Computed values

| Compound | Symmetry | System | Method | Remark | Highest phonon wavenumber at q = 0 (without LO–TO splitting) [cm⁻¹] | observed |
|---|---|---|---|---|---|---|
| Ga₂PN | P4̄m2 | at p = 2 GPa | GGA-PBE | without LO-TO splitting | 487 | - |
| potassium silver iodide KAgI₂ | P3̄m1 | - | DFT-LDA | without LO-TO splitting | 148 | - |
| zinc-blende Si₀.₅Ge₀.₅ | - | - | GGA-PBE | without LO-TO splitting | 403 | Si0.5Ge0.5 (diamond-type random alloy, Fd-3m): highest zone-centre phonon = 490 cm⁻¹ (film, 300 K, Raman scattering) |
| cadmium mercury sulfide Cd₂HgS₃ | P3m1 | - | Stillinger-Weber (force field) | without LO-TO splitting | 376 | - |
| epsilon-InSe | P-6m2 | - | DFT-LDA | without LO-TO splitting | 231 | highest zone-centre phonon = 226 cm⁻¹ (Raman scattering) |
| ordered HgS₀.₅Te₀.₅ | P3m1 | lattice parameters set to Cd₂STe values | GGA-PBEsol | without LO-TO splitting | 245 | - |
| Zr2N2O | P21/m | +1.5% biaxial strain in the (001) plane | GGA-PBE | without LO-TO splitting | 655 | - |
| ordered GaP₀.₅As₀.₅ | Pmn2₁ | - | GGA-PBEsol | without LO-TO splitting | 365 | - |
| indium nitride InN | - | ε_biax = -0.75% in the (101̄0) plane | GGA-PBE | without LO-TO splitting | 551 | InN (F-43m): highest zone-centre phonon = 457 cm⁻¹ (film, Raman scattering) |
| ordered Mg₀.₅Cd₀.₅CuO₂ | R3m | - | PET-OMat-S (machine-learned potential) | without LO-TO splitting | 521 | - |
| AlBAs₂ | - | isolated sheet | PET-OMat-S (machine-learned potential) | without LO-TO splitting | 748 | - |
| lead germanide PbGe₇ | Amm2 | - | GFN1-xTB (tight binding) | without LO-TO splitting | 227 | - |
| ordered WSe₁.₇₅Te₀.₂₅ | P3m1 | ε_biax = -3.6% in the (0001) plane | PBE+D3(BJ) | without LO-TO splitting | 312 | - |
| InBN₂ | R3m | at p = 8 GPa | PET-OMat-S (machine-learned potential) | without LO-TO splitting | 1170 | - |
| titanium nitride TiN | - | - | r²SCAN | without LO-TO splitting | 526 | - |
| Ba2SrPbO | P4/mmm | +2.4% biaxial strain in the (001) plane | PET-MAD-S 1.6 (machine-learned potential) | without LO-TO splitting | 206 | - |
| PtSe2 | - | sheet | r²SCAN | without LO-TO splitting | 232 | - |
| InPb₂SbO₆ | P4/mmm | - | PET-MAD-S 1.6 (machine-learned potential) | without LO-TO splitting | 735 | - |
| cesium sulfide Cs₂S₃ | Cmc2₁ | ε_biax = +2% in the (010) plane | GGA-PBEsol | without LO-TO splitting | 461 | - |
| ordered GaAs₀.₇₅Sb₀.₂₅ | Amm2 | - | GFN1-xTB (tight binding) | without LO-TO splitting | 224 | - |
| HfZrO4 | Pmmn | +2% biaxial strain in the (001) plane | GGA-PBEsol | without LO-TO splitting | 641 | - |
| 2H-TaS2 | P63/mmc | - | PBE+D3(BJ) | without LO-TO splitting | 400 | highest zone-centre phonon = 404 cm⁻¹ (2H, single crystal, 300 K, Raman spectroscopy) |
| tungsten sulfide WS₂ | - | isolated sheet, in-plane strain: +1.6%, biaxial | GFN1-xTB (tight binding) | without LO-TO splitting | 439 | - |
| Ge₇C | P4̄3m | - | SevenNet-l3i5 (machine-learned potential) | without LO-TO splitting | 504 | - |